Computed values

In the lab, Al0.75Sc0.25N (wurtzite, P63mc) shows a static permittivity of 12.5 (film, along c, impedance spectroscopy). According to DFT (PBE), ScAl3N4 (space group Pm-3m) (at 8 GPa) has a static dielectric constant of 31.9. Experimentally, ScN (Fm-3m) has a static permittivity of 29.5 (film, spectroscopic ellipsometry). According to DFT (PBEsol), h-ScN (remark: doubtful) has a static dielectric constant of 33.0. Measurements on unstrained La2O3 (P-3m1) find a static permittivity of 30 (approximate). At the revPBE level, A-type La$_2$O$_3$ ((0001) in-plane biaxial strain of -3%) shows a static dielectric constant of 29.3. According to DFT (PBE), YGaAlN3 (space group Cm) (-1.5% uniaxial strain along [100]) has a static dielectric constant of 13.5. According to DFT (PBEsol), ordered Al$_{0.25}$In$_{0.75}$P (space group #215) (uniaxial [110] strain of +1%) (remark: doubtful) has a static dielectric constant of 13.1. At the DFT (PBEsol) level, MgZnO2 (space group P3m1) (+3% biaxial strain in the (0001) plane) shows a static dielectric constant of 8.4. In experiments on ZrO2 (tetragonal, P42/nmc) at ambient pressure, the static permittivity is 26 (ceramic, 298 K, at 100 kHz). According to DFT (PBEsol), tetragonal ZrO$_2$ (P = 1.5 GPa) has a static dielectric constant of 45.5. At the DFT (PBEsol) level, ordered Cd$_{0.25}$Zn$_{0.75}$Te (space group #156) ((0001) in-plane biaxial strain of -1.2%) (remark: doubtful) shows a static dielectric constant of 11.2. At the DFT (PBE) level, LiPF$_6$ (space group #148) ((0001) in-plane biaxial strain of +1%) shows a static dielectric constant of 6.7. According to DFT (r2SCAN), vacancy-ordered double perovskite Cs$_2$TeCl$_6$ (+2% equibiaxial strain in (001), other strain components zero) has a static dielectric constant of 7.1. At the DFT (PBE) level, KYS$_2$ (space group #166) (uniaxial [1$\bar{1}$00] strain of -1.5%) shows a static dielectric constant of 12.3. Measurements on Hf0.5Zr0.5O2 (alloy, mixed orthorhombic/tetragonal) find a static permittivity of 61 (298 K, 10 nm ALD film, oxygen-deficient (0.1 s ozone dose), 1 kHz, zero bias, small-signal capacitance). At the DFT (PBEsol) level, ordered Hf$_{0.5}$Zr$_{0.5}$O$_2$ (space group #115) ((001) in-plane biaxial strain of +0.5%) shows a static dielectric constant of 67.5. In the lab, unstrained BiB3O6 (α, C2) shows a static permittivity of 12 (single crystal, 298 K, component eps11, constant stress). According to DFT (PBEsol), alpha-BiB$_3$O$_6$ (space group #5) (uniaxial [001] strain of -0.8%) has a static dielectric constant of 8.5. Experimentally, unstrained HfS2 (CdI2 type, P-3m1) has a static permittivity of 20.5 (in the basal plane, 298 K, infrared reflectance). At the r2SCAN+D3(BJ)-ATM level, 1T-HfS$_2$ (space group #164) ([1$\bar{1}$00] axis strained by +2%, remaining dimensions unchanged) shows a static dielectric constant of 25.7. At the DFT (PBEsol) level, LaAgO2 (space group R-3m) shows a static dielectric constant of 11.8. At the DFT (PBE) level, YBi$_2$O$_4$Cl (space group #123) (uniaxial [001] strain of +2.25%) shows a static dielectric constant of 32.6.